hafnium dioxide (HfO2) in Pbcn, orthorhombic, (010) surface plane, 11.4 Å thick layer by r2SCAN => ionization potential 7.2 eV
ordered GaTe0.5S2.5 in P1, triclinic by r2SCAN (remark: doubtful: two programs disagree under PBEsol) => density 3.365 g/cm³, mean distance to the nearest neighbour 2.281 Å, lattice constant c 6.765 Å, mean distance from Ga to its 4 nearest neighbours 2.289 Å
chalcopyrite AgAlS2 in I-42d, Pb substituting for Al, 1 in 8 by HSE06 => calculated widest gap near the Fermi level 1.433 eV, calculated gap between filled and empty levels 0.525 eV, net spin moment of the cell 0.999 μB, largest spin moment on one atom 0.132 μB [measured: undoped AgAlS2 (I-42d): band gap = 3.13 eV (single crystal, room-temperature gap)]
Nb5V(010) surface in C2/m, monoclinic, 20.4 Å thick layer by HSE12s => calculated band gap 0.0 eV
Y4Cu2ZnGa in R-3m, rhombohedral, lead on the gallium site, 1 out of 4 by LDA (remark: doubtful: it includes the strain energy of another functional's geometry) => substitution energy 0.1 eV
Y2HfP3(110) surface in I4/mmm, tetragonal, 13.6 Å thick layer by r2SCAN+SOC (remark: doubtful: it includes the strain energy of another functional's geometry) => surface energy 0.7 J/m²
Fe2CoGaC in P2/m, monoclinic by r2SCAN+rVV10 => density of states within about 0.4 eV of the Fermi level 0.573 states/eV per atom, spin polarisation near the Fermi level -40.69 %, largest spin moment on one atom 2.128 μB
Zr3Ta5C8 in C2/m, monoclinic, neutral tantalum vacancy (site 3 of 3), 48-atom host supercell by LDA (VWN) => density of states within about 0.4 eV of the Fermi level 0.294 states/eV per atom
scandium sesquisulfide (Sc2S3) in C2/c, monoclinic, (010) surface plane, 5.4 Å thick layer by r2SCAN+D3(BJ) => ionization potential 5.8 eV
RuCd2C6N6 in P-31m, Ga substituting for Cd, 1 in 6 by HSE06 => lattice constant a 6.349 Å, lattice constant c 6.582 Å, mean distance from the doped site to its 6 nearest neighbours 2.235 Å, change in volume per atom -1.760 %
NiCo2Se4(010) surface in C2/m, monoclinic, 5.3 Å thick layer by optPBE-vdW => work function 5.2 eV
Mg6Ga2N in Fm-3m, cubic by r2SCAN => formation energy -0.3 eV per atom
hexagonal ZrO in P-62m by rMS-RPBEl => density of states within about 0.4 eV of the Fermi level 0.066 states/eV per atom
Y2Pd3PtGe4 in C222, orthorhombic by vdW-DF3-opt1 => density of states within about 0.4 eV of the Fermi level 0.506 states/eV per atom
HfFe4Al8 in I4/mmm, tetragonal by PBEsol => density of states within about 0.4 eV of the Fermi level 0.538 states/eV per atom, spin polarisation near the Fermi level -16.34 %, largest spin moment on one atom 1.257 μB
Cs2HgSnTe4(100) surface in I-42m, tetragonal, 4.5 Å thick layer by PBEsol => electron affinity 3.6 eV
Fr4IrO4 in C2/m, monoclinic, neutral oxygen vacancy, 36-atom simulation cell, with respect to the elemental phases by r2SCAN (remark: not the ground state) => formation energy 3.8 eV
HfSnPtSe6, neutral selenium-on-platinum antisite defect in a sheet, 36-atom host supercell by HSEsol => ionization potential 6.4 eV
InGa7N7As in Pm, monoclinic by r2SCAN+SOC => density of states within about 0.4 eV of the Fermi level 0.054 states/eV per atom
La2InBi5 in Cmmm, orthorhombic, germanium on the indium site, 1 out of 4 by BEEF-vdW => density of states within about 0.4 eV of the Fermi level 0.613 states/eV per atom
Ca2SiTe4 in Cmmm, orthorhombic by PBEsol => formation energy -0.8 eV per atom
zircon-type lutetium vanadate in I41/amd, tetragonal, erbium on the vanadium site, 1 out of 6 by r2SCAN (remark: doubtful) => calculated widest gap near the Fermi level 1.186 eV [measured: undoped LuVO4 (I41/amd): band gap = 3.79 eV (normal-incidence reflectance maximum)]
Ca2Sc2Sb2P(100) surface in I4/mmm, tetragonal, 12.1 Å thick layer by r2SCAN+SOC => density of states within about 0.2 eV of the Fermi level 0.605 states/eV per atom
Cs2HfBr4ClI in I4mm by r2SCAN => elastic constant C33 16.40 GPa, elastic constant C44 7.65 GPa, energy of mixing from Cs2HfBr5I and Cs2HfCl5I in the I4mm structure 1.847 meV/atom, Poisson's ratio (Hill average) 0.262, longitudinal speed of sound in a polycrystal 2.040 km/s, transverse speed of sound in a polycrystal 1.159 km/s